DFT results

With PBEsol, we obtain for ScIn2AlN4 [Cmmm] an average volume per atom of 11.3 Å3/atom.
With M06-SX, we obtain for Li2CdSnBr6 [R3] (-0.75% equibiaxial strain in (10-10)) a calculated E_g^dir of 3.800 eV.
With PBEsol+D3(BJ), we obtain for AgSbF6 [R-3] (at 6 gigapascals) (remark: without LO-TO splitting) a top zone-centre optical mode of 626 1/cm.
With PBEsol, we obtain for CdSnS2 [C2/m] (keeping the PbSnS2 lattice) (remark: without LO-TO splitting) a top zone-centre optical mode of 212 1/cm.
With SevenNet-0 (machine-learned potential), we obtain for KLiAl2Si2 [P4mm] a lowest ω_opt(Γ) (< 0 if imaginary) of 48.15 1/cm.
Calculations on Ba4SbBiO [I4mm] with PBEsol yield a compression modulus of 34 GPa.
With HSE06, we obtain for Sc2RuCu2 [I4/mmm] a D(E) averaged from about 0.2 eV below to about 0.2 eV above E_F of 0.351 states/eV per atom.
Calculations on KZnAuSe2 [Cmme] with r2SCAN+D3(BJ) yield an average high-frequency dielectric constant of 5.657 and a directionally averaged long-wavelength refractive index of 2.378.
Calculations on Al2CO [I-42d] (+2% uniaxial strain along [100], other dimensions held) with PBEsol yield a calculated energy gap of 1.77 eV.
Calculations on TiS [P63/mmc] (-2.4% equibiaxial strain in (10-10)) with r2SCAN+rVV10 yield an average volume per atom of 14.4 Å3/atom. When unstrained TiS (P63/mmc) is measured, the volume is 15.18 Å³/atom (diffraction).
Calculations on orthorhombic Sb2Se3 [Pnma] (-3% equibiaxial strain in (100)) with HSE06+D3 yield a longest Se–neighbour distance in the first coordination sphere of 2.751 Å and an out-of-plane strain normal to (100) of 4.208 %.
With PBEsol, we obtain for Cs2LiIrCl6 [P-3m1] (remark: without LO-TO splitting) a top zone-centre optical mode of 328 1/cm.
With HSE06, we obtain for BaCaAg2Te2F2 [P4mm] (at 2 gigapascals) a calculated energy gap of 2.32 eV.
With PBEsol, we obtain for ScNb2Si [P4/mmm] a D(E) averaged from about 0.2 eV below to about 0.2 eV above E_F of 0.815 states/eV per atom, a polarization-averaged intraband plasma energy of 4.671 eV, an unscreened plasma energy in the basal plane of 5.129 eV, an ω_p ∥ c of 3.586 eV, a direction-averaged ρλ of 10.10 10⁻¹⁶ Ω m² and an in-plane ρ_0 × λ (⊥ c) of 8.452 10⁻¹⁶ Ω m².
Calculations on BeGaAlSe4 [I-4] with PET-OMAD-S (machine-learned potential) yield a lowest ω_opt(Γ) (< 0 if imaginary) of 88.99 1/cm.
With HSE06+D3, we obtain for Cu2ZrCl6 [R-3] a calculated E_g^dir of 3.180 eV.